DFT results

Crystal, Space group, Theory, a-axis length [Å], Cell length b [Å], Lattice parameter c [Å], Density [g cm⁻³], ⟨d_NN⟩ [Å], Average distance from La to its 4 nearest neighbors [Å], experimental value
La3NbO7, Cmcm, GGA-PBE, 11.19, 7.626, 7.824, 6.183, 2.168, 2.428, "a = 11.167, b = 7.629, c = 7.753 Å (diffraction, on the paper's own axes)"